Within DFT-r2SCAN, tin silicide (SnSi2) [I-4m2, No. 119] is found to have an elastic stiffness c33 of 122.8 GPa, an elastic stiffness c44 of 58.84 GPa, a νH of 0.226, a Vickers hardness predicted by an empirical model of 7.354 GPa, a longitudinal wave velocity of the polycrystalline aggregate of 5.917 km/s and a S-wave velocity of the polycrystalline material of 3.519 km/s.
Within DFT-PBEsol, ordered Cd0.25Zn0.75O [I-42m, No. 121] is found to have an elastic stiffness c33 of 149.3 GPa, an elastic stiffness c44 of 50.99 GPa, a νH of 0.390, a longitudinal wave velocity of the polycrystalline aggregate of 5.402 km/s, a S-wave velocity of the polycrystalline material of 2.295 km/s and a Debye temperature from elastic constants of 330.0 K.
Within DFT (LDA), hexagonal Na3P [P6_3/mmc, No. 194] is found to have an elastic stiffness c33 of 71.08 GPa, an elastic stiffness c44 of 12.91 GPa, a νH of 0.250, a longitudinal wave velocity of the polycrystalline aggregate of 5.308 km/s, a S-wave velocity of the polycrystalline material of 3.066 km/s and a Debye temperature from elastic constants of 361.9 K.
Within DFT-r2SCAN, GaB2As3 [P3m1, No. 156] is found to have an elastic stiffness c33 of 271.6 GPa, an elastic stiffness c44 of 74.91 GPa, a νH of 0.184, a Vickers hardness predicted by an empirical model of 12.79 GPa, a longitudinal wave velocity of the polycrystalline aggregate of 6.436 km/s and a S-wave velocity of the polycrystalline material of 4.005 km/s.
Within BLYP, Sc2PBr3 [P4/mmm] is found to have an elastic stiffness c33 of 145.4 GPa, an elastic stiffness c44 of 16.52 GPa, a νH of 0.259, a longitudinal wave velocity of the polycrystalline aggregate of 4.910 km/s, a S-wave velocity of the polycrystalline material of 2.802 km/s and a Debye temperature from elastic constants of 310.1 K.
GaBP2 [P-6m2, No. 187] was studied in rVV10, where its elastic stiffness c33 equals 22.11 GPa, its elastic stiffness c44 equals 4.99 GPa and its νH equals 0.293.
sodium barium gallium fluoride (NaBaGaF6) [P312, No. 149] was studied in DFT-PBE, where its elastic stiffness c33 equals 63.86 GPa and its elastic stiffness c44 equals 29.37 GPa.
Within DFT (LDA), anti-K2NiF4-type Ca4Bi2O is found to have an elastic stiffness c33 of 95.73 GPa, an elastic stiffness c44 of 28.27 GPa, a νH of 0.224, a longitudinal wave velocity of the polycrystalline aggregate of 4.208 km/s, a S-wave velocity of the polycrystalline material of 2.510 km/s and a Debye temperature from elastic constants of 283.4 K.
aluminum gallium antimonide (AlGa2Sb3) [P3m1, No. 156] was studied in DFT-r2SCAN, where its elastic stiffness c33 equals 110.4 GPa, its elastic stiffness c44 equals 29.76 GPa, its νH equals 0.243, its Vickers hardness predicted by an empirical model equals 5.062 GPa, its longitudinal wave velocity of the polycrystalline aggregate equals 4.422 km/s and its S-wave velocity of the polycrystalline material equals 2.575 km/s.
Within DFT-PBEsol, thallium scandium sulfide (TlScS2) [P6_3/mmc, No. 194] is found to have an elastic stiffness c33 of 114.1 GPa, an elastic stiffness c44 of 30.48 GPa, a νH of 0.263, a longitudinal wave velocity of the polycrystalline aggregate of 4.128 km/s, a S-wave velocity of the polycrystalline material of 2.341 km/s and a Debye temperature from elastic constants of 275.9 K.
Pb3SeTe2 [P-6m2, No. 187] (in the unit cell of Ca3SeTe2) was studied in rev-vdW-DF2, where its elastic stiffness c33 equals 109.3 GPa and its elastic stiffness c44 equals 45.37 GPa.
trigonal Mg3As2 was studied in DFT-PBEsol, where its elastic stiffness c33 equals 94.93 GPa, its elastic stiffness c44 equals 31.48 GPa, its νH equals 0.286, its longitudinal wave velocity of the polycrystalline aggregate equals 5.311 km/s, its S-wave velocity of the polycrystalline material equals 2.909 km/s and its Debye temperature from elastic constants equals 347.8 K.
Within PBE+D3(BJ), SnSSe [P3m1, No. 156] is found to have an elastic stiffness c33 of 31.97 GPa and an elastic stiffness c44 of 11.58 GPa.
CuZnO2 [P3m1] was studied in DFT-PBEsol, where its elastic stiffness c33 equals 218.8 GPa and its elastic stiffness c44 equals 19.00 GPa.
Measurements on NbN (hexagonal epsilon-NbN, P63/mmc) find a Poisson's ratio of 0.272 (ceramic, 300 K, ultrasonic interferometry), a longitudinal speed of sound of 8.77 km/s (ceramic, 300 K, ultrasonic interferometry), a transverse speed of sound of 4.91 km/s (ceramic, 300 K, ultrasonic interferometry) and a Debye temperature of 738 K (ceramic, 300 K, from elastic constants, ultrasonic interferometry). niobium nitride (NbN) [I4_1md, No. 109] was studied in AM05, where its elastic stiffness c33 equals 660.4 GPa, its elastic stiffness c44 equals 232.0 GPa, its νH equals 0.204, its longitudinal wave velocity of the polycrystalline aggregate equals 9.051 km/s, its S-wave velocity of the polycrystalline material equals 5.518 km/s and its Debye temperature from elastic constants equals 824.5 K.
Experiment gives ZrO2 (phase not stated) a Poisson's ratio of 0.31 (engineering ceramic). rutile-type ZrO2 was studied in DFT-PBEsol, where its elastic stiffness c33 equals 459.4 GPa, its elastic stiffness c44 equals 94.15 GPa and its νH equals 0.304.
AgNO3 [R-3c, No. 167] (in the unit cell of NaNO3) was studied in DFT (LDA), where its elastic stiffness c33 equals 66.41 GPa and its elastic stiffness c44 equals 19.14 GPa.
Within DFT-PBEsol, indium aluminum nitride (InAl2N3) [P3m1, No. 156] (in the unit cell of GaAl2N3) is found to have an elastic stiffness c33 of 491.9 GPa, an elastic stiffness c44 of 51.70 GPa, a νH of 0.375, a longitudinal wave velocity of the polycrystalline aggregate of 8.224 km/s, a S-wave velocity of the polycrystalline material of 3.678 km/s and a Debye temperature from elastic constants of 559.2 K.
Sr2TiNbO6 [P4/mmm] was studied in DFT-PBE, where its elastic stiffness c33 equals 327.7 GPa and its elastic stiffness c44 equals 85.11 GPa.
Within DFT (LDA), Y3AlN4 [R-3m] is found to have an elastic stiffness c33 of 378.8 GPa and an elastic stiffness c44 of 120.0 GPa.
1T-HfSe2 was studied in PBE+D3(BJ), where its elastic stiffness c33 equals 46.48 GPa, its elastic stiffness c44 equals 14.43 GPa and its νH equals 0.204.
NbSiP [P4/nmm, No. 129] (in the unit cell of NbSiAs) was studied in DFT-r2SCAN, where its elastic stiffness c33 equals 294.2 GPa, its elastic stiffness c44 equals 41.94 GPa, its νH equals 0.251, its longitudinal wave velocity of the polycrystalline aggregate equals 6.694 km/s, its S-wave velocity of the polycrystalline material equals 3.859 km/s and its Debye temperature from elastic constants equals 504.5 K.
Experiment gives SnO2 (P42/mnm) a Poisson's ratio of 0.29 (298 K) and a transverse speed of sound of 3.809 km/s (single crystal, Voigt-Reuss-Hill average of ultrasonic elastic constants). Experiment gives SnO2 (cassiterite, P42/mnm) a longitudinal speed of sound of 6.95 km/s (mean value for mineral). Experiment gives SnO2 (rutile, P42/mnm) a Debye temperature of 563 K. tin oxide (SnO2) [P3_221, No. 154] was studied in AM05, where its elastic stiffness c33 equals 42.67 GPa, its elastic stiffness c44 equals 6.26 GPa, its νH equals 0.322, its longitudinal wave velocity of the polycrystalline aggregate equals 2.071 km/s, its S-wave velocity of the polycrystalline material equals 1.060 km/s and its Debye temperature from elastic constants equals 135.5 K.
Within DFT-PBEsol, potassium lanthanum zirconium oxide (KLaZrO4) [P4/nmm, No. 129] is found to have an elastic stiffness c33 of 125.9 GPa, an elastic stiffness c44 of 36.59 GPa, a νH of 0.302, a longitudinal wave velocity of the polycrystalline aggregate of 5.387 km/s, a S-wave velocity of the polycrystalline material of 2.869 km/s and a Debye temperature from elastic constants of 381.5 K.